DFT results

Formula & Symmetry & System & Theory & Remark & Result & observed \\
\hline
orthorhombic Cd$_{2}$Ca$_{5}$ & Ibam, #72 & - & r2SCAN & - & density 3.00 g/cm³; energy above competing phases 22 meV/atom; cohesive energy 1.99 eV/atom; states at Fermi level 1.03 per eV per atom & - \\
monoclinic Sn$_{5}$Co$_{2}$La$_{4}$ (100) surface & C2/m, #12 & - & r2SCAN & - & surface energy 0.84 J/m2 & - \\
rhombohedral In$_{3}$ScS$_{6}$ & R3, #146 & - & AMSET (on r²SCAN's bands) & - & mobility of electrons in the photodiode 63.8 cm²/(V s); mobility of holes in the photodiode 12.8 cm²/(V s) & - \\
orthorhombic ZnMg$_{4}$Se$_{5}$ & Cmc2$_{1}$, #36 & - & G₀W₀@r²SCAN (with r²SCAN's spin-orbit coupling added) & - & calculated least direct gap by G0W0 with spin-orbit coupling 4.02 eV; calculated excess of the least direct gap over the band gap by G0W0 with spin-orbit coupling 0.00 eV & - \\
tetragonal CdBi$_{2}$O$_{2}$Se$_{2}$ & P-4m2, #115 & - & r²SCAN+rVV10 & - & formation energy -0.99 eV/atom & - \\
cubic SnCa$_{6}$O$_{8}$ & Fm-3m, #225 & - & HSE06 & - & calculated least direct gap 4.92 eV; calculated band gap with spin-orbit coupling 4.90 eV & - \\
rhombohedral GaNaCs$_{2}$F$_{6}$ & R-3m, #166 & - & r2SCAN & - & magnetic moment 0.00 μB/atom & - \\
rhombohedral Dy$_{4}$Ba$_{3}$O$_{9}$ & R32, #155 & - & r²SCAN0 & - & density 7.44 g/cm³; energy above competing phases 24 meV/atom & - \\
rhombohedral Mo$_{3}$S$_{3}$Br & R-3, #148 & - & r²SCAN+rVV10 & - & volume 19.4 Å³/atom & volume = 19.46 Å³/atom (diffraction) \\
monoclinic Hf$_{8}$ON$_{2}$ & C2/m, #12 & - & r²SCAN, for the best-conducting or the mean polarisation & above a zero of ε1 at 0.62 eV that is too damped to count & energy of the lowest plasmon for the best-conducting or the mean polarisation 17.92 eV & - \\
hexagonal InMg$_{2}$N & P6$_{3}$/mmc, #194 & - & HSE06 & - & volume 17.1 Å³/atom & - \\
tetragonal OsLi$_{4}$O$_{5}$ & I4/m, #87 & - & r2SCAN & - & calculated least direct gap 0.64 eV & - \\
orthorhombic NiYO$_{3}$ perovskite (100) surface & - & - & r2SCAN & - & surface energy 1.51 J/m2 & - \\
tetragonal HgLi$_{2}$SiTe$_{4}$ & I-42m, #121 & - & HSE06 & - & calculated band gap 1.62 eV & - \\
hexagonal Fe$_{4}$HoB & P6/mmm, #191 & - & r²SCAN+rVV10 & - & formation energy -0.19 eV/atom & - \\
VPt3 & Pm-3m & - & G₀W₀@PBEsol & - & lifetime of electrons at 2 eV by G0W0 from PBEsol 1.5 fs; inelastic mean free path of electrons at 2 eV by G0W0 from PBEsol 0.8 nm; inelastic mean free path of electrons at 5 eV by G0W0 from PBEsol 1.3 nm; lifetime of holes at 2 eV by G0W0 from PBEsol 5.2 fs; inelastic mean free path of holes at 2 eV by G0W0 from PBEsol 2.1 nm; ratio of majority to minority electrons' paths at 2 eV by G0W0 from PBEsol 4.4 & - \\
tetragonal Sn$_{4}$Fe & P4/mmm, #123 & spin-restricted & r2SCAN & - & volume 22.7 Å³/atom & - \\
monoclinic ZnTeO$_{4}$ & P2/c, #13 & - & strained cells' levels (r²SCAN, without spin-orbit coupling) & - & electrons' deformation potential 6.6 eV & - \\
tetragonal Hf$_{3}$SiO$_{8}$ & I-42m, #121 & - & at 1064 nm, r²SCAN carried to HSE06's gap by Miller's rule & - & largest d for like polarisations at 1064 nm 2.28 pm/V; powder's d at 1064 nm 1.67 pm/V; phase-matched d²/n³ at 1064 nm 0.25 pm²/V² & - \\
hexagonal Cu$_{4}$Zr$_{3}$Si$_{2}$ & P-62m, #189 & - & r2SCAN & - & resistivity times mean free path 31.1 10⁻¹⁶ Ω m²; resistivity times mean free path, along the best axis 29.5 10⁻¹⁶ Ω m²; resistivity times mean free path, along the worst axis 31.9 10⁻¹⁶ Ω m²; spin polarisation of the current, negative for the minority spin 0.00 % & - \\
Ta2CoAl8 & P4/mmm & - & r2SCAN & - & bulk modulus 138 GPa & - \\
orthorhombic ZnBa$_{2}$Se$_{3}$ & Pnma, #62 & - & HSE06 & - & calculated least direct gap 2.66 eV; calculated band gap with spin-orbit coupling 2.51 eV & - \\
hexagonal MgSc$_{2}$O & P6$_{3}$/mmc, #194 & - & r2SCAN & - & resistivity at 300 K of a square wire 8 nm wide in r2SCAN 30.6 μΩ cm & - \\
rhombohedral TmCsS$_{2}$ & R-3m, #166 & - & HSE06 & 4f levels left out & calculated least direct gap 3.72 eV & - \\
monoclinic Al$_{7}$GaN$_{8}$ & Cm, #8 & - & r2SCAN & - & bulk modulus 209 GPa & - \\
monoclinic CdAg$_{2}$SiTe$_{2}$Se$_{2}$ & C2, #5 & - & G₀W₀@r²SCAN, with spin-orbit coupling where it matters, averaged at 300 K, over all directions & - & mean electron mass by G0W0 0.129 mₑ & - \\
monoclinic Ge$_{2}$Te$_{3}$ & C2/m, #12 & - & HSE06 & - & calculated band gap 1.15 eV & - \\
hexagonal Y$_{10}$Ge$_{3}$Si$_{3}$ & P-62m, #189 & - & r2SCAN & - & bulk modulus 75 GPa & - \\
monoclinic VB$_{2}$O$_{4}$ & C2/c, #15 & - & r²SCAN+U+rVV10 & - & formation energy -2.55 eV/atom & - \\
tetragonal Zr$_{4}$HfC$_{4}$ (001) surface & I4/m, #87 & - & r2SCAN & - & work function 3.48 eV & - \\
LiNbO3-type ZnPbO$_{3}$ & R3c, #161 & - & r2SCAN & - & formation energy -1.22 eV/atom & - \\
orthorhombic NaSb$_{3}$O$_{4}$Br$_{2}$ & Amm2, #38 & temperature: 300 & HSE06 & - & lattice thermal conductivity along c at 300 K by the Boltzmann equation in HSE06 0.79 W/(m K) & - \\